Computed values

Crystal & Symmetry & Case & Functional & Remark & Result & lab value \\
\hline
RbSnBr3 & Pm-3m & -1% biaxial strain in the (111) plane & PBE0 & - & calculated E$_{g}$^dir 2.087 eV & - \\
SrTe2 & I4/mcm & - & HSE06@PBE & - & calculated E$_{g}$^dir 1.982 eV & - \\
W$_{2}$VCN$_{2}$ & Cm & (010) biaxial strain, ε = +3% & PBEsol & - & electronic DOS in a window of about ±0.2 eV centered on the Fermi energy 0.372 states/eV per atom; ΔE vs. the undeformed cell 45.24 meV/atom; mean in-plane stress (negative in compression) 24.59 GPa & - \\
InGaAl2S6 & R3 & - & PBE & - & formation enthalpy -0.8 eV atom⁻¹ & - \\
molybdenum trioxide & - & sheet & PBEsol & - & IP 8.5 eV & - \\
In2AlP3 & Imm2 & - & PET-OMat-S (machine-learned potential) & - & average volume per atom 24 A^3/atom & - \\
GeSi$_{5}$ & P3m1 & under 2 GPa & Tersoff (force field) & without LO-TO splitting & highest Γ-point phonon frequency 540 1/cm & - \\
In2TeSe & P63mc & - & r2SCAN+D3(BJ) & - & lowest optical phonon frequency at Γ (imaginary shown as negative) 16.15 1/cm & - \\
Cu$_{2}$AgPt & R$\bar{3}$m & +0.8% strain applied along the [0001] axis & PET-OMAD-S (machine-learned potential) & - & ΔE vs. the undeformed cell 0.496 meV/atom; uniaxial normal stress (compression negative) 1.471 GPa & - \\
germanium nitride & I$\bar{4}$3d & - & MACE-MPA-0 (machine-learned potential) & - & average volume per atom 12 A^3/atom & - \\
Hf2VTiSi4 & Pm & on the lattice of Hf2ZrTiSi4 & rev-vdW-DF2 & - & calculated band gap 0.0 eV & - \\
hexagonal YPdAl & P-62m & -1% biaxial strain in the (11-20) plane & PBEsol & - & electronic DOS in a window of about ±0.2 eV centered on the Fermi energy 0.720 states/eV per atom & - \\
ZnHgCdS$_{3}$ & P3m1 & -3.6% (0001) biaxial strain, out-of-plane dimension fixed & Stillinger-Weber (force field) & - & lowest optical phonon frequency at Γ (imaginary shown as negative) 62.25 1/cm & - \\
W$_{2}$GeSi$_{3}$ & C2/m & +0.5% strain applied along the [100] axis & PBEsol & - & average volume per atom 14 A^3/atom & - \\
tetragonal zinc phosphide & - & - & PBEsol & - & formation enthalpy -0.2 eV atom⁻¹ & formation enthalpy -160 kJ/mol (298 K, thermochemical tables) \\
WSTe & R3m & +0.5% biaxial strain in the (0001) plane & PBE+D3(BJ) & without LO-TO splitting & highest Γ-point phonon frequency 390 1/cm & - \\
nitratine (sodium nitrate) & R$\bar{3}$c & [0001]–[11$\bar{2}$0] shear strain: +1.5% & LDA & - & ΔE vs. the undeformed cell 0.204 meV/atom; shear stress component 0.307 GPa & - \\
Ga$_{6}$P$_{5}$As & P3m1 & - & PBE0 & - & calculated E$_{g}$^dir 2.839 eV & - \\
In3GaAs2P2 & R3m & - & PET-OMAD-S (machine-learned potential) & - & formation enthalpy -0.2 eV atom⁻¹ & - \\
W$_{2}$Nb$_{2}$S$_{3}$Se$_{5}$ & P3m1 & - & PBEsol & - & electronic DOS in a window of about ±0.4 eV centered on the Fermi energy 0.370 states/eV per atom & - \\
Ga$_{4}$InSb$_{5}$ & R3m & - & PBEsol & - & formation enthalpy -0.1 eV atom⁻¹ & - \\
Zn$_{4}$HfLa$_{2}$Ca & R$\bar{3}$m & +1% strain applied along the [0001] axis & MACE-MPA-0 (machine-learned potential) & - & average volume per atom 24 A^3/atom & - \\
Rh$_{2}$MnGe & Fm$\bar{3}$m & same cell size and shape as MnCo$_{2}$Ge & PBE & - & mean nearest-neighbour distance 2.482 Å; average distance from the Rh site to its 8 nearest neighbors 2.482 Å & - \\
MoSeTe & - & sheet, under an in-plane biaxial strain of -1.2% & MACE-MPA-0 (machine-learned potential) & - & ΔE vs. the undeformed cell 3.275 meV/atom; average in-plane stress (tensile positive) -1.283 N/m & - \\
SnPbO$_{2}$ & I$\bar{4}$m2 & - & PBE+D3(BJ) & - & configurational energy (Pmma ordering taken as zero) -1.640 meV/atom & - \\
PdN6H12O4 & C2/m & - & rev-vdW-DF2 & doubtful: the cells may be in different spin or electronic states, so their differences needn't come from the stated change & average volume per atom 9 A^3/atom & - \\
Pb$_{6}$S$_{5}$Se & P2/m & - & SevenNet-0 (machine-learned potential) & - & formation enthalpy -0.5 eV atom⁻¹ & - \\
Ta2AsP & Imm2 & +1% uniaxial strain along [010], other dimensions held & MACE-MPA-0 (machine-learned potential) & - & ΔE vs. the undeformed cell 1.821 meV/atom; uniaxial normal stress (compression negative) 3.481 GPa & - \\
titanium monosilicide & Cmmm & - & PBE & - & unit-cell parameter a 3.641 Å; b-axis length 4.220 Å; unit-cell edge length c 3.802 Å; theoretical density 4.318 g/cm³; mean nearest-neighbour distance 2.632 Å; smallest first-neighbour distance of silicon 2.632 Å & TiSi (Pnma): density 4.32 g/cm³ (X-ray) \\
Cd4SSeTe2 & Pm, No. 6 & - & MACE-MPA-0 (machine-learned potential) & - & lowest optical phonon frequency at Γ (imaginary shown as negative) 29.09 1/cm & - \\
Ba2TiTaO6 & P4/mmm & - & PBE & - & electronic DOS in a window of about ±0.2 eV centered on the Fermi energy 0.228 states/eV per atom & - \\
W4GeSi7 & Amm2 & at 2 GPa & r²SCAN & - & average volume per atom 14 A^3/atom & - \\